YScSe₃ [Cmcm, no. 63], no spin
functional: r²SCAN+rVV10
V/N: 23.4 Å3/atom

ZnMo2O5 [Cc]
functional: DFT (r2SCAN)
V/N: 11.1 Å3/atom

Sr₃NiO₄ [Immm, no. 71]
functional: r²SCAN+U
V/N: 14.9 Å3/atom

Ti₄BN₂ [Cmcm, no. 63]
functional: DFT (r2SCAN)
V/N: 11.0 Å3/atom

BiGaTiS₅ [P3, no. 143]
functional: r²SCAN+rVV10
V/N: 22.3 Å3/atom

TaFe₂As₃ [Pnma, no. 62]
functional: r²SCAN+rVV10
V/N: 15.6 Å3/atom

Fe₂PdSb₆ [Pnnm, no. 58]
functional: r²SCAN+rVV10
V/N: 21.2 Å3/atom

ordered In₀.₅Al₀.₅SiS₃ [R3, no. 146]
functional: DFT (r2SCAN)
V/N: 21.5 Å3/atom

lithium cobalt arsenate [Pnma, no. 62]
functional: r²SCAN+U
V/N: 10.9 Å3/atom

InBS₃ [C2/c, no. 15]
functional: r²SCAN+rVV10
V/N: 18.3 Å3/atom

Te2Se2O3 [C2]
functional: r²SCAN+rVV10
V/N: 20.3 Å3/atom

GeTa₄W₄S₁₆ [C2/m, no. 12], no spin
functional: r²SCAN+rVV10
V/N: 18.9 Å3/atom

Cr₃Ni₃Pd [P4/mmm, no. 123]
functional: DFT (r2SCAN)
V/N: 12.4 Å3/atom

OsTcTe4 [P21/c]
functional: DFT (r2SCAN)
V/N: 22.9 Å3/atom

Sr3ZrO5 [Pmc21]
functional: DFT (r2SCAN)
V/N: 16.2 Å3/atom

ZrSnO₃ [Pca2₁, no. 29]
functional: r²SCAN+rVV10
V/N: 15.1 Å3/atom

Ni₂In₂O₅ [C2/c, no. 15]
functional: r²SCAN+U
V/N: 11.3 Å3/atom

SrCaO2 [Fd-3m]
functional: DFT (r2SCAN)
V/N: 15.4 Å3/atom

ZrTiO4 [C2/m]
functional: DFT (r2SCAN)
V/N: 13.3 Å3/atom

MnNi₃ [P6₃/mmc, no. 194]
functional: DFT (PBEsol)
V/N: 10.7 Å3/atom
measured: MnNi3 (Pm-3m): volume 11.60 Å³/atom (diffraction)

SrCuTiS₃ [Cmcm, no. 63]
functional: DFT (r2SCAN)
V/N: 19.2 Å3/atom

ordered K₀.₅Na₀.₅MoO₃ [P4/mmm, no. 123]
functional: DFT (r2SCAN)
V/N: 11.8 Å3/atom

CrRuO₄ [I4₁md, no. 109]
functional: r²SCAN+U
V/N: 10.3 Å3/atom

Hf₃Ta₂Ga₂Si [Cmcm, no. 63]
functional: DFT (r2SCAN)
V/N: 17.9 Å3/atom

Sr₂Cu₂IrO₅ [Cmce, no. 64]
functional: DFT (r2SCAN)
V/N: 12.9 Å3/atom

Ag₃PtSbTe₄ [P2₁, no. 4], no spin
functional: r²SCAN+rVV10
V/N: 25.0 Å3/atom

AuZn [P31m]
functional: DFT (r2SCAN)
V/N: 15.7 Å3/atom
measured: AuZn (Pm-3m): volume 16.23 Å³/atom (diffraction)

LaHfO₂(AsO₄) [P1̄, no. 2]
functional: r²SCAN+rVV10
V/N: 12.6 Å3/atom

AlPON₂ [Cc, no. 9]
functional: DFT (r2SCAN)
V/N: 12.2 Å3/atom

BiFe₂SbO₆ [Cmc2₁, no. 36]
functional: r²SCAN+U
V/N: 13.6 Å3/atom

GdTi₄Fe₅ [P4/mmm, no. 123]
functional: DFT (r2SCAN)
V/N: 15.0 Å3/atom

ZrOsTe [F4̄3m, no. 216]
functional: DFT (r2SCAN)
V/N: 21.1 Å3/atom